DFT results

crystal & symmetry & method & formation energy per atom [eV/atom] & measured \\
\hline
L12 Zr$_3$Al & - & r²SCAN+D4 & -0.31 & - \\
orthorhombic NdFeO$_3$ & Pnma & PBE0 & -2.71 & formation enthalpy = -1362 kJ/mol (298.15 K) \\
SrB4O7 & Pmn21 & r²SCAN+D4 & -2.86 & formation enthalpy = -3332.6 kJ/mol, or -2.8783 eV/atom (orthorhombic, 298 K) \\
hexagonal LaCu$_2$ & P6/mmm & GGA-PBE & -0.22 & - \\
full-Heusler Pd$_2$MnSn & - & PBE0 & -0.74 & - \\
marcasite RuP$_2$ & - & r²SCAN+rVV10 & -0.70 & - \\
α-TiAu & - & HSE & -0.42 & - \\
columbite CoNb$_2$O$_6$ & - & r²SCANh & -2.63 & - \\